Rb2Co(SeO4)2·6H2O Tutton's salt: theory against experiment

Volume
- calculated, r2SCAN+U: 11.64 Å³/atom
- experiment: 11.69 Å³/atom (293 K, diffraction)